[r2SCAN meta-GGA] EuIn2Bi2 [P-3m1] (remark: doubtful: it includes the strain energy of another functional's geometry): ΔHf = -0.4 eV/atom
[HSE06@PBE] BaZnAsF [P4/nmm]: calculated direct gap Eg,dir = 0.933 eV
[DFT (PBE)] NbGa3 [I4/mmm], Mo substituting for Nb, 20% Mo: DOS within ~0.4 eV of EF = 0.269 states/eV per atom
[HSE06@PBE] trigonal ordered Sn0.5Si0.5C [No. 156]: calculated widest band gap in the vicinity of the Fermi level = 1.847 eV, calculated energy of the lowest unoccupied state relative to the highest occupied state = 1.847 eV
[AM05] dolomite-type BaB2TiO6, Sb_{Ti} center, 1-in-4 replacement (remark: doubtful: it includes the strain energy of another functional's geometry): substitutional energy = 6.2 eV
[HSE06@PBE] rhombohedral Ga1 In1 O3 [No. 148], (0001) surface plane, 4.7 Å slab: calculated band gap = 3.0 eV; vs observed: bulk Ga1 In1 O3 (β-Ga2O3 type, C2/m): band gap 3.3 eV (approximate)
[DFT-LDA] orthorhombic Fe1 Ni4 [No. 71]: magnetic moment = 1.0 μB/atom; vs observed: Fe0.2Ni0.8 (alloy, Fm-3m): saturation moment per atom 1.06 μB (magnetization below 5 K)
[DFT (PBE)] trigonal ordered CdSe0.75Te0.25 [No. 156], P_{Se} center (site 1 of 3), +2.4% biaxial strain in the (0001) plane, 1/12 doping: unit-cell parameter a = 4.568 angstrom, c = 14.28 angstrom, avg. dopant–NN distance (4 neighbors) = 2.565 angstrom, lattice volume change on a per-atom basis = -0.174 %
[DFT (PBE)] trigonal Pt1 S2 Se2 Sn1 [No. 156], Sb_{Sn} center, 1-in-4 replacement (remark: doubtful: the moment doesn't fit the electron count, so bands are partly filled on this k-mesh): total spin moment per cell = 0.555 μB, largest atomic spin magnetic moment = 0.069 μB
[DFT-LDA] monoclinic In1 N5 Sc2 Y2 [No. 12]: direction-averaged hole mass mh (harmonic mean) = 0.538 mₑ
[DFT (PBEsol)] Al5PSb4 [Imm2]: calculated density = 3.973 g/cc, mean nearest-neighbour distance = 2.552 angstrom, unit-cell parameter a = 4.262 angstrom, cell length b = 21.33 angstrom, c = 6.003 angstrom, average distance from Sb to its 4 nearest neighbors = 2.658 angstrom
[PET-OMAD-S (machine-learned potential)] B20 PtAl [P213], (110) surface, 10.3 Å film: specific surface energy = 1.8 J m-2
[EAM (force field)] orthorhombic Ni3 Pt1 [No. 65]: atomic volume = 11 A^3/atom
[DFT (PBEsol)] tetragonal TlInTe2: atomic volume = 31 A^3/atom; vs observed: volume 32.38 Å³/atom (diffraction)
[PBE+D3(BJ)] rhombohedral Bi1 Sb1 Se2 Te1 [No. 160], 2D sheet, 2L: electron affinity χ = 4.7 eV
[DFT (PBEsol)] zinc blende CuCl [No. 216], (110) surface plane, 3.8 Å slab: specific surface energy = 0.1 J m-2
[DFT (PBEsol)] Co4AlSiO8 [F-43m]: DOS within ~0.4 eV of EF = 0.635 states/eV per atom, spin polarisation near the Fermi level = -79.26 %, largest atomic spin magnetic moment = 2.687 μB, mixing energy relative to Co2AlO4 and Co2SiO4 in the Fd-3m structure = -2.696 meV/atom
[r2SCAN meta-GGA] monoclinic Ag2 Mo3 [No. 12], (100) surface plane, 6.8 Å slab: specific surface energy = 2.9 J m-2
[DFT (PBE)] monoclinic Cd2 O8 Sn3 [No. 12], (100) surface plane, 10.6 Å slab: valence band maximum below the vacuum level = 6.3 eV
[r2SCAN meta-GGA] Si2SnGe [Pmm2], neutral Si vacancy (next to 4 Ge), 24-atom cell: average outward displacement of the defect's nearest neighbors = -0.192 angstrom, largest displacement magnitude among host-lattice atoms = 0.329 angstrom
[r2SCAN meta-GGA] Si3GeSn2 [P3m1], (11-20) surface, 8.2 Å film, hydrogen-capped: electron affinity χ = 3.4 eV
[DFT-LDA] trigonal Hf2 Se6 Zr1 [No. 162], 2D sheet, 3L: electron affinity χ = 5.5 eV
[r2SCAN meta-GGA] Pd2PtSeS5, sheet (remark: doubtful): electron affinity χ = 5.1 eV
[PET-OMat-S (machine-learned potential)] tetragonal Mn1 S2 Zn1 [No. 123]: lowest ω_opt(Γ) (< 0 if imaginary) = 48.41 cm⁻¹
[PBE+D3(BJ)] tetragonal Sb2 Sn1 Zn1 [No. 115], (001) surface plane, 4.7 Å slab (remark: doubtful: it includes the strain energy of another functional's geometry): specific surface energy = 0.4 J m-2
[r2SCAN meta-GGA] ZrSnS4 [Pc], neutral Sn-on-Zr antisite, 24-atom cell: average outward displacement of the defect's nearest neighbors = 0.050 angstrom, largest displacement magnitude among host-lattice atoms = 0.170 angstrom
[DFT (PBEsol)] TaW, (100) film, about 10 Å thick: unit-cell parameter a = 4.508 angstrom, cell length b = 4.573 angstrom, mean nearest-neighbour distance = 2.693 angstrom, thickness d from the bottommost to the topmost atom = 7.903 angstrom
[rigid-ion Morse (force field)] monoclinic ordered Mg0.5Zn0.5O [No. 12]: atomic volume = 9 A^3/atom
[DFT (PBE)] orthorhombic ordered Ba0.5Ca0.5Al4 [No. 65], K_{Ba} center, 1-in-4 replacement: substitutional energy = 1.3 eV
[MACE-MPA-0 (machine-learned potential)] ZrFe6Si3Ge3 [P3m1] (remark: not the ground state): ΔHf = -0.4 eV/atom
[DFT (PBE)] monoclinic Al5 As6 Ga1 [No. 8], Si_{As} center (site 2 of 6), 1-in-18 replacement: unit-cell parameter a = 15.06 angstrom, cell length b = 4.048 angstrom, c = 9.675 angstrom, avg. dopant–NN distance (4 neighbors) = 2.436 angstrom, lattice volume change on a per-atom basis = 0.038 %
[PBE+D3(BJ)] GaP [R-3m], (11-20) surface, 3.9 Å film: electron affinity χ = 4.3 eV; vs observed: GaP (F-43m): electron affinity 4 eV (300 K)